Relaxed structures from a DFT study of K on Mo's site in MoTe2 (P63/mmc)

They can include metastable forms and reference structures, such as a clean host or a free molecule. Learned potentials proposed many of the starting structures, and made any amorphous part.

A periodic cell (KMo37Te76, charge -4, net moment 1 μB), relaxed in r2SCAN+rVV10:
114
Lattice="-12.3977 -9.2029 0 -14.1688 6.1353 0 -7.0844 0 -14.1809" pbc="T T T"
Te -9.098 0.87 -12.566
Te -19.479 -4.806 -12.548
Te -31.599 -2.2 -12.545
Te -28.189 -2.115 -12.479
Te -10.711 -2.107 -12.456
Te -21.245 -1.914 -12.463
Te -17.702 -1.918 -12.483
Te -15.916 1.02 -12.454
Te -12.464 0.961 -12.467
Te -17.592 4.038 -12.465
Te -22.927 -5.154 -12.372
Te -26.476 -5.148 -12.431
Te -24.718 -2.056 -12.43
Te -14.212 -2.097 -12.431
Te -26.596 0.981 -12.437
Te -23.031 1.085 -12.435
Te -19.476 1.1 -12.428
Te -21.24 4.178 -12.377
Te -16.036 -5.179 -12.346
Mo -15.726 -7.321 -10.636
K -19.47 -7.156 -10.635
Mo -28.239 -4.128 -10.635
Mo -24.732 -4.102 -10.635
Mo -14.189 -4.134 -10.636
Mo -21.239 -3.878 -10.636
Mo -17.743 -3.847 -10.635
Mo -26.497 -1.061 -10.637
Mo -12.456 -1.061 -10.636
Mo -9.009 -1.115 -10.636
Mo -15.941 -0.992 -10.636
Mo -22.996 -0.941 -10.636
Mo -19.461 -0.938 -10.636
Mo -10.775 1.937 -10.635
Mo -24.854 2.016 -10.635
Mo -17.644 2.038 -10.636
Mo -14.169 2.005 -10.634
Mo -21.259 2.096 -10.636
Mo -19.293 5.009 -10.636
Te -22.926 -5.153 -8.899
Te -16.036 -5.181 -8.925
Te -21.239 4.179 -8.895
Te -12.427 -5.157 -8.834
Te -28.188 -2.114 -8.793
Te -24.72 -2.055 -8.842
Te -14.212 -2.096 -8.841
Te -10.711 -2.106 -8.815
Te -21.245 -1.914 -8.809
Te -17.702 -1.916 -8.789
Te -15.917 1.019 -8.818
Te -12.464 0.961 -8.802
Te -23.031 1.084 -8.836
Te -19.476 1.1 -8.844
Te -17.591 4.038 -8.806
Te -14.077 4.056 -8.839
Te -17.43 -8.335 -8.727
Te -19.479 -4.804 -8.722
Te -9.097 0.869 -8.704
Te -19.479 -7.157 -5.367
Te -21.262 -4.083 -5.351
Te -17.702 -4.085 -5.355
Te -8.854 -1.033 -5.354
Te -21.255 2.045 -5.351
Te -10.633 2.053 -5.355
Te -15.927 -7.155 -5.347
Te -12.394 -7.158 -5.322
Te -24.794 -4.083 -5.343
Te -14.167 -4.092 -5.341
Te -10.633 -4.095 -5.337
Te -23.029 -1.022 -5.337
Te -19.482 -1.019 -5.345
Te -15.935 -1.02 -5.339
Te -12.399 -1.027 -5.345
Te -5.312 -1.03 -5.35
Te -17.712 2.045 -5.341
Te -14.17 2.05 -5.343
Te -15.937 5.117 -5.339
Mo -19.479 -5.106 -3.563
Mo -8.857 1.021 -3.566
Mo -5.309 1.022 -3.56
Mo -14.171 -8.183 -3.529
Mo -23.027 -5.11 -3.542
Mo -15.94 -5.108 -3.545
Mo -12.4 -5.108 -3.528
Mo -8.853 -5.11 -3.546
Mo -7.083 -2.052 -3.544
Mo -24.789 -2.048 -3.527
Mo -21.253 -2.043 -3.544
Mo -17.709 -2.045 -3.547
Mo -14.169 -2.047 -3.541
Mo -10.625 -2.045 -3.546
Mo -19.486 1.024 -3.544
Mo -15.938 1.026 -3.542
Mo -12.399 1.024 -3.549
Mo -17.71 4.09 -3.544
Mo -14.166 4.09 -3.546
Te -21.246 -4.093 -1.751
Te -8.851 -1.016 -1.756
Te -10.622 2.04 -1.756
Te -7.086 2.048 -1.769
Te -15.951 -7.154 -1.743
Te -12.398 -7.158 -1.725
Te -24.795 -4.098 -1.734
Te -17.714 -4.093 -1.747
Te -14.177 -4.088 -1.735
Te -10.62 -4.085 -1.737
Te -7.087 -4.091 -1.74
Te -23.016 -1.016 -1.736
Te -19.478 -1.023 -1.749
Te -15.942 -1.02 -1.746
Te -12.396 -1.019 -1.746
Te -5.315 -1.018 -1.75
Te -17.714 2.046 -1.747
Te -14.166 2.047 -1.741
Te -15.939 5.105 -1.737

A periodic cell (KMo37Te76, charge -1, net moment 2 μB), relaxed in r2SCAN+rVV10:
114
Lattice="-12.3977 -9.2029 0 -14.1688 6.1353 0 -7.0844 0 -14.1809" pbc="T T T"
Te -19.523 -4.802 -12.532
Te -31.614 -2.222 -12.528
Te -28.236 -2.12 -12.465
Te -24.771 -2.076 -12.451
Te -14.259 -2.114 -12.451
Te -10.776 -2.15 -12.472
Te -21.305 -1.918 -12.474
Te -17.743 -1.931 -12.471
Te -9.197 0.833 -12.541
Te -12.553 0.944 -12.463
Te -15.98 1.011 -12.465
Te -17.64 4.007 -12.476
Te -26.531 -5.15 -12.443
Te -22.976 -5.175 -12.383
Te -16.058 -5.179 -12.388
Te -26.639 0.964 -12.445
Te -23.075 1.06 -12.447
Te -19.536 1.082 -12.446
Te -21.294 4.171 -12.384
Mo -15.8 -7.291 -10.642
K -19.53 -7.191 -10.626
Mo -28.296 -4.152 -10.641
Mo -24.775 -4.111 -10.641
Mo -14.242 -4.144 -10.644
Mo -21.269 -3.893 -10.643
Mo -17.776 -3.907 -10.645
Mo -26.53 -1.075 -10.644
Mo -12.509 -1.098 -10.643
Mo -9.083 -1.129 -10.64
Mo -23.063 -0.971 -10.644
Mo -15.973 -1.003 -10.646
Mo -19.524 -0.947 -10.644
Mo -10.827 1.912 -10.64
Mo -24.889 1.992 -10.643
Mo -17.72 2.015 -10.643
Mo -14.243 2.012 -10.642
Mo -21.308 2.08 -10.642
Mo -19.334 5.007 -10.639
Te -22.974 -5.172 -8.899
Te -16.059 -5.178 -8.901
Te -7.126 -1.966 -8.895
Te -12.471 -5.171 -8.841
Te -10.778 -2.151 -8.812
Te -28.234 -2.118 -8.82
Te -24.77 -2.073 -8.834
Te -14.262 -2.114 -8.84
Te -21.304 -1.916 -8.813
Te -17.743 -1.93 -8.819
Te -12.555 0.941 -8.82
Te -15.981 1.007 -8.822
Te -23.076 1.059 -8.838
Te -19.536 1.081 -8.84
Te -17.637 4.004 -8.807
Te -14.134 4.054 -8.84
Te -17.434 -8.361 -8.746
Te -19.522 -4.788 -8.747
Te -9.206 0.829 -8.733
Te -19.478 -7.155 -5.373
Te -21.26 -4.078 -5.354
Te -17.698 -4.081 -5.356
Te -8.856 -1.035 -5.353
Te -5.31 -1.032 -5.353
Te -10.637 2.053 -5.355
Te -15.922 -7.155 -5.346
Te -12.392 -7.157 -5.32
Te -24.793 -4.082 -5.341
Te -14.161 -4.092 -5.339
Te -10.632 -4.095 -5.334
Te -23.03 -1.02 -5.333
Te -19.482 -1.019 -5.348
Te -15.934 -1.019 -5.344
Te -12.398 -1.023 -5.346
Te -21.257 2.046 -5.347
Te -17.712 2.045 -5.343
Te -14.171 2.051 -5.346
Te -15.937 5.118 -5.338
Mo -23.023 -5.109 -3.55
Mo -19.478 -5.105 -3.571
Mo -15.938 -5.108 -3.55
Mo -17.708 -2.041 -3.552
Mo -12.402 1.026 -3.551
Mo -8.856 1.023 -3.572
Mo -5.311 1.023 -3.567
Mo -14.168 -8.18 -3.53
Mo -12.397 -5.108 -3.526
Mo -8.854 -5.109 -3.542
Mo -24.79 -2.046 -3.527
Mo -21.25 -2.04 -3.548
Mo -14.168 -2.043 -3.547
Mo -10.627 -2.043 -3.547
Mo -7.083 -2.047 -3.549
Mo -19.484 1.024 -3.55
Mo -15.938 1.027 -3.548
Mo -17.71 4.09 -3.548
Mo -14.165 4.091 -3.547
Te -15.953 -7.152 -1.753
Te -21.244 -4.092 -1.76
Te -17.712 -4.091 -1.758
Te -19.476 -1.021 -1.753
Te -15.94 -1.018 -1.753
Te -12.397 -1.017 -1.751
Te -8.851 -1.013 -1.762
Te -5.313 -1.016 -1.758
Te -17.712 2.044 -1.754
Te -10.62 2.042 -1.765
Te -7.085 2.05 -1.778
Te -12.396 -7.158 -1.725
Te -24.79 -4.101 -1.742
Te -14.176 -4.083 -1.741
Te -10.62 -4.081 -1.739
Te -7.083 -4.09 -1.747
Te -23.012 -1.019 -1.74
Te -14.167 2.049 -1.748
Te -15.94 5.104 -1.744

A periodic cell (KMo17Te36, charge +2, net moment 1 μB), relaxed in HSE06:
54
Lattice="10.6266 0 0 5.3133 9.2029 0 0 0 14.1809" pbc="T T T"
Te 8.995 7.254 1.511
Te 2.212 0.591 1.652
Te 8.596 0.857 1.652
Te 5.375 1.008 1.722
Te 10.463 4.713 1.672
Te 12.406 7.216 1.72
Te 7.044 4.086 1.846
Te 5.294 7.115 1.845
Te 3.407 4.01 1.918
K 10.827 2.173 3.176
Mo 3.679 1.849 3.621
Mo 7.008 2.005 3.599
Mo 5.282 5.086 3.613
Mo 12.305 5.335 3.624
Mo 8.672 5.408 3.59
Mo 7.247 7.889 3.582
Mo 14.103 8.128 3.587
Mo 10.652 8.197 3.573
Te 1.948 0.794 5.345
Te 8.859 1.022 5.323
Te 3.43 4.025 5.31
Te 10.518 4.375 5.346
Te 5.315 7.153 5.344
Te 7.082 4.088 5.352
Te 12.4 7.249 5.45
Te 5.38 0.982 5.451
Te 8.957 7.223 5.548
Te 3.538 2.04 8.838
Te 7.091 2.046 8.842
Te 10.625 2.046 8.84
Te 5.3 5.105 8.832
Te 8.848 5.113 8.848
Te 12.39 5.115 8.838
Te 7.079 8.178 8.846
Te 14.173 8.189 8.841
Te 10.636 8.188 8.854
Mo 1.772 1.03 10.611
Mo 5.323 1.036 10.609
Mo 8.864 1.031 10.615
Mo 3.54 4.09 10.603
Mo 7.076 4.096 10.605
Mo 10.63 4.091 10.61
Mo 5.314 7.149 10.604
Mo 8.859 7.164 10.607
Mo 12.413 7.161 10.61
Te 3.543 2.045 12.377
Te 10.631 2.047 12.389
Te 7.088 2.051 12.381
Te 5.302 5.104 12.38
Te 8.842 5.11 12.368
Te 12.4 5.11 12.377
Te 7.077 8.169 12.367
Te 10.635 8.183 12.369
Te 14.177 8.178 12.377

A periodic cell (KMo17Te36, charge +1), relaxed in HSE06 with forces of up to 0.11 eV/Å left:
54
Lattice="10.6266 0 0 5.3133 9.2029 0 0 0 14.1809" pbc="T T T"
Te 8.994 7.245 1.51
Te 8.612 0.882 1.618
Te 2.195 0.592 1.677
Te 5.376 1.005 1.744
Te 10.458 4.684 1.692
Te 12.405 7.217 1.744
Te 7.04 4.078 1.84
Te 5.279 7.13 1.845
Te 3.416 4.015 1.911
K 10.797 2.147 3.229
Mo 3.679 1.857 3.616
Mo 7.025 2.003 3.592
Mo 5.282 5.091 3.604
Mo 12.305 5.323 3.616
Mo 8.65 5.417 3.582
Mo 7.249 7.855 3.576
Mo 10.631 8.182 3.576
Mo 14.092 8.152 3.583
Te 1.971 0.77 5.332
Te 3.435 4.029 5.306
Te 7.075 4.083 5.343
Te 10.509 4.393 5.343
Te 5.302 7.159 5.333
Te 5.392 0.985 5.431
Te 8.838 1.014 5.358
Te 12.401 7.243 5.433
Te 8.952 7.21 5.556
Te 3.536 2.038 8.847
Te 10.626 2.045 8.85
Te 5.298 5.104 8.841
Te 12.39 5.11 8.847
Te 14.169 8.182 8.849
Te 7.085 2.047 8.851
Te 8.847 5.11 8.855
Te 7.078 8.178 8.857
Te 10.634 8.187 8.859
Mo 1.77 1.026 10.624
Mo 5.317 1.035 10.62
Mo 8.862 1.028 10.624
Mo 3.538 4.088 10.616
Mo 7.073 4.095 10.617
Mo 10.627 4.092 10.621
Mo 5.31 7.147 10.614
Mo 8.86 7.161 10.618
Mo 12.408 7.157 10.619
Te 3.54 2.043 12.389
Te 10.626 2.046 12.399
Te 7.081 2.052 12.389
Te 5.3 5.105 12.392
Te 8.842 5.11 12.379
Te 12.396 5.11 12.388
Te 7.074 8.168 12.379
Te 10.634 8.183 12.38
Te 14.173 8.173 12.386

A periodic cell (KMo17Te36, net moment 1 μB), relaxed in HSE06 with forces of up to 0.15 eV/Å left:
54
Lattice="10.6266 0 0 5.3133 9.2029 0 0 0 14.1809" pbc="T T T"
Te 8.98 7.235 1.539
Te 8.662 0.913 1.628
Te 2.166 0.622 1.657
Te 5.377 0.996 1.713
Te 10.467 4.648 1.653
Te 12.404 7.228 1.722
Te 7.043 4.073 1.833
Te 5.283 7.133 1.833
Te 3.399 4.006 1.903
K 10.837 2.18 3.289
Mo 3.701 1.849 3.595
Mo 7.006 1.988 3.574
Mo 5.275 5.091 3.585
Mo 12.301 5.341 3.595
Mo 8.663 5.394 3.568
Mo 7.235 7.88 3.565
Mo 14.084 8.144 3.573
Mo 10.635 8.187 3.562
Te 8.838 1.017 5.348
Te 3.423 4.023 5.275
Te 7.072 4.073 5.317
Te 5.3 7.158 5.315
Te 1.98 0.773 5.36
Te 5.39 0.976 5.434
Te 10.514 4.4 5.378
Te 12.395 7.246 5.429
Te 8.947 7.205 5.524
Te 5.299 5.104 8.847
Te 3.537 2.039 8.855
Te 7.085 2.046 8.857
Te 10.626 2.045 8.855
Te 8.844 5.11 8.862
Te 12.391 5.11 8.853
Te 7.076 8.174 8.862
Te 10.629 8.184 8.866
Te 14.17 8.182 8.854
Mo 1.771 1.024 10.63
Mo 5.317 1.032 10.63
Mo 8.862 1.028 10.631
Mo 3.539 4.089 10.626
Mo 7.071 4.094 10.625
Mo 10.626 4.093 10.628
Mo 5.309 7.146 10.624
Mo 8.857 7.16 10.627
Mo 12.406 7.158 10.625
Te 3.539 2.043 12.399
Te 7.083 2.049 12.4
Te 10.626 2.046 12.405
Te 5.3 5.104 12.404
Te 8.841 5.108 12.389
Te 12.396 5.111 12.397
Te 7.073 8.167 12.389
Te 10.631 8.18 12.391
Te 14.171 8.175 12.396

A periodic cell (KMo17Te36, charge -1, net moment 2 μB), relaxed in HSE06:
54
Lattice="10.6266 0 0 5.3133 9.2029 0 0 0 14.1809" pbc="T T T"
Te 8.672 0.91 1.641
Te 10.572 4.449 1.634
Te 2.037 0.803 1.658
Te 5.342 0.985 1.675
Te 8.926 7.198 1.658
Te 12.378 7.206 1.697
Te 3.454 4.053 1.835
Te 7.103 4.074 1.813
Te 5.305 7.17 1.823
Mo 3.671 1.906 3.542
Mo 6.979 1.964 3.543
K 10.713 2.126 3.528
Mo 5.292 5.086 3.544
Mo 8.812 5.295 3.544
Mo 12.335 5.29 3.544
Mo 7.239 8.066 3.543
Mo 14.048 8.133 3.544
Mo 10.642 8.194 3.544
Te 3.455 4.054 5.25
Te 7.103 4.074 5.274
Te 5.307 7.17 5.265
Te 2.028 0.811 5.422
Te 8.681 0.913 5.435
Te 5.341 0.984 5.411
Te 10.573 4.432 5.449
Te 8.924 7.197 5.427
Te 12.378 7.203 5.391
Te 3.541 2.044 8.861
Te 7.083 2.047 8.861
Te 10.626 2.045 8.858
Te 5.307 5.11 8.853
Te 8.847 5.112 8.862
Te 12.397 5.112 8.858
Te 7.08 8.175 8.863
Te 10.627 8.181 8.864
Te 14.17 8.179 8.858
Mo 1.774 1.023 10.633
Mo 5.317 1.028 10.633
Mo 8.859 1.025 10.632
Mo 3.545 4.092 10.632
Mo 7.077 4.095 10.632
Mo 10.628 4.096 10.631
Mo 5.313 7.152 10.632
Mo 8.857 7.16 10.632
Mo 12.404 7.159 10.631
Te 3.542 2.043 12.405
Te 7.085 2.046 12.406
Te 10.626 2.046 12.406
Te 5.308 5.109 12.412
Te 8.847 5.111 12.4
Te 12.398 5.112 12.403
Te 7.08 8.173 12.402
Te 10.629 8.178 12.4
Te 14.17 8.177 12.404

A periodic cell (KMo17Te36, charge -2, net moment 1 μB), relaxed in HSE06:
54
Lattice="10.6266 0 0 5.3133 9.2029 0 0 0 14.1809" pbc="T T T"
Te 2.025 0.877 1.617
Te 8.654 0.906 1.635
Te 10.638 4.392 1.623
Te 5.345 0.999 1.679
Te 8.914 7.19 1.738
Te 12.389 7.203 1.676
Te 3.48 4.055 1.832
Te 7.118 4.074 1.822
Te 5.313 7.197 1.827
Mo 3.692 1.93 3.545
Mo 6.972 1.957 3.545
K 10.674 2.073 3.543
Mo 5.297 5.101 3.545
Mo 8.875 5.238 3.545
Mo 12.38 5.303 3.545
Mo 7.208 8.13 3.544
Mo 14.028 8.125 3.545
Mo 10.686 8.212 3.545
Te 3.481 4.055 5.257
Te 7.117 4.074 5.266
Te 5.314 7.197 5.263
Te 5.346 0.997 5.411
Te 8.915 7.187 5.351
Te 12.39 7.201 5.414
Te 2.025 0.877 5.467
Te 8.655 0.907 5.453
Te 10.638 4.388 5.469
Te 3.557 2.054 8.863
Te 7.095 2.053 8.862
Te 10.64 2.053 8.863
Te 5.324 5.12 8.854
Te 8.862 5.12 8.858
Te 12.413 5.121 8.859
Te 7.093 8.183 8.86
Te 10.635 8.188 8.864
Te 14.182 8.189 8.859
Mo 1.793 1.029 10.636
Mo 5.33 1.036 10.637
Mo 8.87 1.033 10.635
Mo 3.561 4.102 10.635
Mo 7.095 4.103 10.635
Mo 10.642 4.109 10.634
Mo 5.328 7.163 10.635
Mo 8.865 7.165 10.635
Mo 12.416 7.168 10.633
Te 3.556 2.054 12.411
Te 7.097 2.053 12.412
Te 10.64 2.054 12.408
Te 5.325 5.118 12.416
Te 8.862 5.119 12.41
Te 12.414 5.122 12.407
Te 7.094 8.182 12.412
Te 10.637 8.184 12.406
Te 14.181 8.186 12.409

A periodic cell (KMo17Te36, charge -3, net moment 2 μB), relaxed in HSE06:
54
Lattice="10.6266 0 0 5.3133 9.2029 0 0 0 14.1809" pbc="T T T"
Te 2.002 0.88 1.607
Te 10.619 4.373 1.611
Te 8.667 0.912 1.665
Te 5.333 0.989 1.673
Te 8.895 7.187 1.715
Te 12.376 7.201 1.679
Te 7.114 4.067 1.821
Te 5.306 7.191 1.818
Te 3.464 4.044 1.874
Mo 3.679 1.867 3.543
Mo 6.969 1.955 3.541
K 10.693 2.091 3.541
Mo 5.32 5.117 3.542
Mo 8.864 5.26 3.543
Mo 12.315 5.32 3.542
Mo 7.206 8.115 3.542
Mo 14.043 8.122 3.543
Mo 10.658 8.207 3.542
Te 3.464 4.045 5.211
Te 7.113 4.066 5.262
Te 5.307 7.191 5.268
Te 8.668 0.911 5.419
Te 5.336 0.986 5.411
Te 8.895 7.186 5.37
Te 12.376 7.198 5.406
Te 2.002 0.88 5.473
Te 10.618 4.37 5.477
Te 3.544 2.046 8.855
Te 7.081 2.045 8.857
Te 10.628 2.046 8.86
Te 5.31 5.112 8.85
Te 8.848 5.113 8.852
Te 12.4 5.113 8.851
Te 7.081 8.176 8.853
Te 10.621 8.18 8.859
Te 14.168 8.181 8.851
Mo 1.783 1.02 10.633
Mo 5.315 1.029 10.634
Mo 8.855 1.024 10.632
Mo 3.546 4.094 10.632
Mo 7.084 4.094 10.632
Mo 10.628 4.105 10.632
Mo 5.315 7.158 10.631
Mo 8.849 7.156 10.632
Mo 12.404 7.158 10.63
Te 3.543 2.046 12.413
Te 7.084 2.043 12.412
Te 10.627 2.046 12.403
Te 5.311 5.111 12.414
Te 8.849 5.112 12.41
Te 12.401 5.114 12.409
Te 7.081 8.175 12.412
Te 10.624 8.175 12.405
Te 14.167 8.178 12.408

A periodic cell (KMo17Te36, charge -4, net moment 1 μB), relaxed in HSE06 with forces of up to 0.11 eV/Å left:
54
Lattice="10.6266 0 0 5.3133 9.2029 0 0 0 14.1809" pbc="T T T"
Te 1.997 0.892 1.619
Te 8.68 0.921 1.603
Te 10.629 4.361 1.622
Te 5.349 0.991 1.674
Te 8.909 7.195 1.71
Te 12.391 7.213 1.681
Te 7.131 4.079 1.829
Te 5.327 7.2 1.833
Te 3.471 4.048 1.875
Mo 3.687 1.873 3.545
Mo 6.973 1.947 3.54
K 10.652 2.063 3.544
Mo 5.32 5.114 3.544
Mo 8.885 5.271 3.543
Mo 12.325 5.321 3.543
Mo 7.231 8.125 3.545
Mo 14.037 8.13 3.549
Mo 10.674 8.213 3.544
Te 3.471 4.048 5.213
Te 7.133 4.076 5.253
Te 5.328 7.197 5.262
Te 5.355 0.99 5.413
Te 8.91 7.191 5.378
Te 12.388 7.207 5.41
Te 1.999 0.892 5.468
Te 8.681 0.92 5.486
Te 10.627 4.358 5.468
Te 14.184 8.192 8.848
Te 3.559 2.054 8.856
Te 7.096 2.052 8.856
Te 10.643 2.055 8.865
Te 5.324 5.12 8.85
Te 8.861 5.121 8.851
Te 12.413 5.122 8.851
Te 7.093 8.182 8.852
Te 10.634 8.189 8.863
Mo 1.8 1.023 10.635
Mo 5.33 1.039 10.639
Mo 8.867 1.03 10.635
Mo 3.56 4.101 10.635
Mo 7.096 4.101 10.636
Mo 10.64 4.118 10.636
Mo 5.328 7.165 10.635
Mo 8.859 7.162 10.635
Mo 12.421 7.167 10.631
Te 3.557 2.053 12.42
Te 7.101 2.052 12.422
Te 10.643 2.055 12.406
Te 5.325 5.119 12.42
Te 8.86 5.12 12.418
Te 12.415 5.123 12.414
Te 7.093 8.181 12.419
Te 10.638 8.182 12.408
Te 14.182 8.187 12.415

A periodic cell (KMo17Te36, charge -5), relaxed in HSE06:
54
Lattice="10.6266 0 0 5.3133 9.2029 0 0 0 14.1809" pbc="T T T"
Te 1.987 0.906 1.628
Te 8.668 0.914 1.614
Te 10.637 4.351 1.632
Te 5.342 1.002 1.699
Te 12.399 7.204 1.71
Te 7.125 4.083 1.82
Te 5.326 7.188 1.823
Te 8.895 7.188 1.75
Te 3.497 4.061 1.856
Mo 3.669 1.918 3.546
Mo 6.984 1.982 3.54
K 10.634 2.054 3.545
Mo 5.325 5.118 3.544
Mo 8.886 5.232 3.544
Mo 12.353 5.283 3.543
Mo 7.186 8.144 3.545
Mo 10.667 8.21 3.545
Mo 14.082 8.12 3.55
Te 3.496 4.063 5.232
Te 7.127 4.08 5.259
Te 5.328 7.184 5.277
Te 8.895 7.188 5.339
Te 5.348 1.001 5.388
Te 12.397 7.198 5.381
Te 1.992 0.904 5.46
Te 8.669 0.913 5.476
Te 10.635 4.345 5.458
Te 3.558 2.056 8.849
Te 5.327 5.123 8.847
Te 8.861 5.122 8.844
Te 12.415 5.12 8.845
Te 7.094 8.177 8.842
Te 14.183 8.188 8.843
Te 7.096 2.053 8.852
Te 10.643 2.058 8.874
Te 10.635 8.188 8.868
Mo 1.812 1.014 10.633
Mo 8.858 1.025 10.634
Mo 5.326 1.052 10.638
Mo 3.559 4.102 10.635
Mo 7.1 4.102 10.635
Mo 10.639 4.136 10.638
Mo 5.33 7.167 10.635
Mo 8.85 7.154 10.635
Mo 12.428 7.154 10.632
Te 3.556 2.055 12.425
Te 7.1 2.053 12.427
Te 10.644 2.055 12.395
Te 5.329 5.12 12.423
Te 8.856 5.122 12.428
Te 12.417 5.122 12.422
Te 7.096 8.181 12.425
Te 10.638 8.183 12.403
Te 14.181 8.186 12.418

A periodic cell (KMo17Te36, charge -5), relaxed in HSE06 with forces of up to 0.14 eV/Å left:
54
Lattice="10.6266 0 0 5.3133 9.2029 0 0 0 14.1809" pbc="T T T"
Te 1.986 0.905 1.621
Te 8.664 0.912 1.602
Te 10.638 4.36 1.634
Te 5.341 0.992 1.668
Te 8.909 7.204 1.712
Te 12.393 7.208 1.692
Te 7.144 4.073 1.846
Te 5.328 7.192 1.829
Te 3.478 4.05 1.863
Mo 3.681 1.881 3.546
Mo 6.963 1.928 3.543
K 10.625 2.052 3.54
Mo 5.312 5.112 3.545
Mo 8.91 5.288 3.545
Mo 12.343 5.306 3.546
Mo 7.224 8.134 3.544
Mo 14.048 8.125 3.547
Mo 10.668 8.223 3.545
Te 3.478 4.05 5.227
Te 7.144 4.072 5.241
Te 5.329 7.193 5.263
Te 5.345 0.991 5.421
Te 8.909 7.202 5.378
Te 12.393 7.205 5.399
Te 1.985 0.908 5.464
Te 8.669 0.912 5.484
Te 10.637 4.354 5.456
Te 3.558 2.059 8.861
Te 7.093 2.056 8.86
Te 10.646 2.051 8.878
Te 5.326 5.119 8.86
Te 8.862 5.121 8.864
Te 12.417 5.12 8.857
Te 7.087 8.184 8.85
Te 10.636 8.182 8.886
Te 14.186 8.193 8.858
Mo 1.811 1.019 10.634
Mo 8.86 1.037 10.635
Mo 5.326 1.053 10.637
Mo 3.566 4.099 10.635
Mo 7.092 4.097 10.635
Mo 10.646 4.112 10.635
Mo 5.33 7.164 10.634
Mo 8.832 7.169 10.634
Mo 12.444 7.16 10.634
Te 3.556 2.057 12.412
Te 7.096 2.055 12.415
Te 10.647 2.05 12.392
Te 5.327 5.119 12.411
Te 8.862 5.12 12.405
Te 12.419 5.12 12.41
Te 7.087 8.183 12.42
Te 10.636 8.179 12.385
Te 14.187 8.19 12.409

A periodic cell (KMo17Te36, charge -3), relaxed in HSE06 with forces of up to 0.13 eV/Å left:
54
Lattice="10.6266 0 0 5.3133 9.2029 0 0 0 14.1809" pbc="T T T"
Te 2.037 0.873 1.627
Te 5.374 0.995 1.639
Te 10.634 4.402 1.63
Te 12.399 7.236 1.641
Te 8.682 0.92 1.652
Te 7.103 4.081 1.832
Te 5.315 7.182 1.837
Te 8.922 7.196 1.755
Te 3.417 4.015 1.862
Mo 3.76 1.873 3.546
Mo 6.934 1.96 3.541
K 10.704 2.089 3.545
Mo 5.262 5.084 3.544
Mo 8.86 5.229 3.544
Mo 12.359 5.388 3.542
Mo 7.194 8.124 3.543
Mo 14.016 8.087 3.548
Mo 10.718 8.238 3.544
Te 3.416 4.018 5.226
Te 7.104 4.079 5.252
Te 5.316 7.181 5.255
Te 8.923 7.193 5.333
Te 8.683 0.918 5.436
Te 5.382 0.992 5.449
Te 12.397 7.229 5.449
Te 2.04 0.871 5.46
Te 10.633 4.4 5.46
Te 3.558 2.053 8.861
Te 7.096 2.053 8.86
Te 10.641 2.054 8.864
Te 5.323 5.119 8.852
Te 8.858 5.12 8.855
Te 12.412 5.121 8.857
Te 7.092 8.18 8.857
Te 10.633 8.189 8.866
Te 14.184 8.192 8.852
Mo 1.795 1.025 10.635
Mo 5.33 1.038 10.64
Mo 8.869 1.031 10.636
Mo 3.56 4.101 10.636
Mo 7.094 4.101 10.635
Mo 10.639 4.113 10.636
Mo 5.326 7.163 10.636
Mo 8.861 7.162 10.635
Mo 12.419 7.168 10.631
Te 3.556 2.053 12.415
Te 7.102 2.052 12.418
Te 10.641 2.054 12.408
Te 5.324 5.118 12.419
Te 8.858 5.119 12.414
Te 12.413 5.123 12.409
Te 7.092 8.18 12.415
Te 10.636 8.181 12.405
Te 14.182 8.187 12.412

A periodic cell (KMo17Te36, charge -3), relaxed in HSE06 with forces of up to 0.14 eV/Å left:
54
Lattice="10.6266 0 0 5.3133 9.2029 0 0 0 14.1809" pbc="T T T"
Te 2.009 0.875 1.621
Te 8.671 0.914 1.62
Te 10.618 4.376 1.627
Te 5.34 0.996 1.673
Te 8.918 7.196 1.721
Te 12.385 7.198 1.676
Te 3.484 4.055 1.843
Te 7.127 4.07 1.831
Te 5.315 7.204 1.836
Mo 3.692 1.909 3.544
Mo 6.972 1.934 3.543
K 10.665 2.067 3.544
Mo 5.311 5.108 3.544
Mo 8.898 5.262 3.545
Mo 12.357 5.309 3.544
Mo 7.238 8.143 3.544
Mo 14.015 8.139 3.546
Mo 10.679 8.213 3.544
Te 3.483 4.056 5.245
Te 7.126 4.068 5.255
Te 5.317 7.203 5.255
Te 5.342 0.995 5.415
Te 8.919 7.194 5.368
Te 12.385 7.195 5.413
Te 2.01 0.874 5.465
Te 8.671 0.914 5.468
Te 10.619 4.373 5.465
Te 3.558 2.055 8.86
Te 7.095 2.053 8.86
Te 10.641 2.054 8.864
Te 5.325 5.121 8.853
Te 8.862 5.121 8.855
Te 12.413 5.121 8.856
Te 7.094 8.183 8.857
Te 10.634 8.188 8.864
Te 14.182 8.189 8.855
Mo 1.796 1.027 10.636
Mo 5.328 1.037 10.637
Mo 8.867 1.03 10.635
Mo 3.56 4.102 10.635
Mo 7.097 4.101 10.635
Mo 10.641 4.113 10.635
Mo 5.328 7.165 10.635
Mo 8.863 7.163 10.635
Mo 12.417 7.166 10.633
Te 3.557 2.054 12.415
Te 7.098 2.052 12.415
Te 10.641 2.054 12.406
Te 5.326 5.119 12.418
Te 8.862 5.12 12.414
Te 12.415 5.122 12.41
Te 7.095 8.183 12.415
Te 10.637 8.183 12.407
Te 14.182 8.186 12.411
